We ran LDA (VWN) on Y3ScO6 (space group R-3, No. 148) (+2.25% equibiaxial strain in (10-10)) and found that its computed smallest direct gap is 4.243 eV.

When In5Al3P4Sb4 (space group R3m, No. 160) is calculated with DFT-r2SCAN, the energy of formation is -0.3 eV/atom.

We ran DFT-HSE06 on RhAlCu2 (space group Pmm2) (-2% biaxial strain in the (001) plane) and found that its computed band gap is 0.0 eV.

We ran DFT (LDA) on Fe2Ru9Cu (space group P4/mmm, No. 123) (-0.75% equibiaxial strain in (001)) and found that its density of states within about 0.4 eV of the Fermi level is 1.165 states/eV per atom and its largest spin moment on one atom is 0.000 μB.

When BaGeSi (space group P213) is calculated with DFT-r2SCAN, the computed band gap is 0.3 eV.

When ZrMoWN3 (space group Imm2, No. 44) is calculated with DFT-PBEsol, the energy of formation is -0.6 eV/atom.

We ran PET-OMAD-S (machine-learned potential) on NiZn7 (space group Fm-3m, No. 225) (-3.6% equibiaxial strain in (111)) and found that its energy relative to the unstrained cell is 18.90 meV/atom and its mean in-plane stress, positive in tension is -7.752 GPa.

We ran PET-OMat-S (machine-learned potential) on TaVNi6 (space group Pmm2, No. 25) (+2.4% equibiaxial strain in (010)) and found that its volume is 12 Å³/atom.

We ran DFT-HSE06 on Ti2InN (space group P63/mmc) and found that its density of states within about 0.2 eV of the Fermi level is 0.399 states/eV per atom.

We ran DFT (LDA) on MgMnSi (space group P4/nmm) (+1.2% uniaxial strain along [001]) and found that its density of states within about 0.2 eV of the Fermi level is 0.487 states/eV per atom, its spin polarisation near the Fermi level is -16.79 % and its largest spin moment on one atom is 2.107 μB.

We ran DFT-HSE06 on CoNb (space group Pm-3m, No. 221) and found that its net moment is 0.9 μB/atom.

We ran r2SCAN+D3(BJ) on C7H13Cl2N (space group P2_12_12_1, No. 19) (0.5 GPa) and found that its lattice constant a is 7.879 Å, its lattice constant b is 9.283 Å, its lattice constant c is 11.13 Å, its density is 1.486 g/cm³, its mean distance to the nearest neighbour is 1.154 Å and its shortest distance from N to its first shell of neighbours is 1.060 Å. As measured, C7H13Cl2N (P212121) has a = 8.312, b = 9.493, c = 11.608 Å (293 K, diffraction, on the paper's own axes).

We ran EAM (force field) on Co3AuNi4 (space group Cm, No. 8) and found that its lowest optical phonon at the zone centre (negative if imaginary) is 62.50 cm⁻¹.

When TiNi2Pt (space group P4/mmm, No. 123) (-1.5% equibiaxial strain in (001)) is calculated with PET-MAD-S 1.6 (machine-learned potential), the volume is 13 Å³/atom.

When Sc3VC2P2 (space group P-3m1, No. 164) is calculated with HSEsol, the volume is 14 Å³/atom.

When C4H2N4S4 (space group C2/c, No. 15) is calculated with HSE06+D3, the computed band gap is 4.5 eV.

When ZnV2O6 (zinc metavanadate) (space group C2, No. 5) (-3% [100] uniaxial strain) is calculated with DFT-PBEsol, the computed smallest direct gap is 2.462 eV. In experiments on unstrained ZnV2O6 (C2/m), the smallest direct gap is 2.6 eV (powder, diffuse reflectance).

When CsRb2Ag3As2 (space group R-3m) (-1.5% biaxial strain in the (0001) plane) is calculated with LAK (remark: doubtful), the hole mass (harmonic mean over directions) is 0.765 m_e.

When Sn3HfS3Se5 (space group P3m1, No. 156) (+2% equibiaxial strain in (0001)) is calculated with HSE06+BSE, the median energy of the optical transitions is 4.367 eV.

When VRu3 (space group Imm2, No. 44) is calculated with mBEEF, the volume is 13 Å³/atom.

When Fe2CoPdNi4 (space group P4/mmm, No. 123) (lattice parameters set to Fe2PtPdNi4 values) is calculated with DFT (LDA), the computed band gap is 0.0 eV.

When Pb3Sn3Se5Te (space group C2/m, No. 12) is calculated with DFT-PBEsol, the computed band gap is 0.0 eV.

When Ta8NbV5 (space group Pm) (-2% uniaxial strain along [100]) is calculated with DFT-r2SCAN, the lattice constant a is 6.815 Å, the lattice constant b is 4.592 Å, the lattice constant c is 7.907 Å, the density is 13.00 g/cm³, the mean distance to the nearest neighbour is 2.641 Å and the shortest distance from Nb to its first shell of neighbours is 2.647 Å.

When TiTaS2Se2 (space group C2/m, No. 12) is calculated with r2SCAN+D3(BJ), the density of states within about 0.2 eV of the Fermi level is 0.411 states/eV per atom.

When TaCo2Cu (space group Fm-3m, No. 225) is calculated with HSE12s, the volume is 12 Å³/atom.

We ran r2SCAN-L on A15 Cr3Pt (space group Pm-3n) (+0.75% biaxial strain in the (111) plane) and found that its density of states within about 0.2 eV of the Fermi level is 1.511 states/eV per atom, its energy relative to the unstrained cell is 0.872 meV/atom and its mean in-plane stress, positive in tension is 1.602 GPa.

We ran SCAN on face-centered cubic argon (6 GPa) (remark: doubtful) and found that its hole mass (harmonic mean over directions) is 1.517 m_e.

When HgMg3S4 (space group R3m, No. 160) is calculated with PET-OMat-S (machine-learned potential), the elastic constant C44 is 16.45 GPa, the Poisson's ratio (Hill average) is 0.347, the longitudinal speed of sound in a polycrystal is 4.729 km/s, the transverse speed of sound in a polycrystal is 2.291 km/s and the elastic Debye temperature is 265.6 K.

When N-niobium(V) oxide (space group C2/m, No. 12) (-3.6% equibiaxial strain in (001)) is calculated with DFT-HSE06, the lattice constant a is 27.62 Å, the lattice constant b is 3.649 Å, the lattice constant c is 17.68 Å, the density is 4.779 g/cm³, the mean distance to the nearest neighbour is 1.826 Å and the shortest distance from O to its first shell of neighbours is 1.728 Å. Experimentally, unstrained Nb2O5 (phase not stated) has a density of 4.47 g/cm³ (given as specific gravity).

We ran DFT-HSE06 on PbCd2HgSe4 (space group Ama2, No. 40) and found that its energy of formation is -0.5 eV/atom.

When BaSe2Mo2O11 (space group Cmc2_1, No. 36) is calculated with PET-MAD-S 1.6 (machine-learned potential), the volume is 15 Å³/atom.

We ran DFT-HSE06 on SiGe (space group Pmma, No. 51) and found that its volume is 21 Å³/atom.